Calculated properties

| Formula | Symmetry | System | Theory | Remark | Result | measured |
|---|---|---|---|---|---|---|
| YTeCl | P63mc | on the lattice of BiTeCl | GW (G₀W₀@PBEsol) | - | computed smallest direct gap 3.226 eV | - |
| diamond (C) | - | - | PBE0 | - | computed band gap 6.04 eV | band gap = 5.5 eV (diamond) |
| B13C2 | R-3m | - | PET-OMAD-S (machine-learned potential) | - | formation energy -0.07 eV per atom | - |
| Se | P3121, no. 152 | - | r2SCAN+rVV10 | without LO-TO splitting | highest zone-center phonon frequency 230 cm⁻¹ | highest zone-centre phonon = 233 cm⁻¹ (trigonal, vibrational spectroscopy) |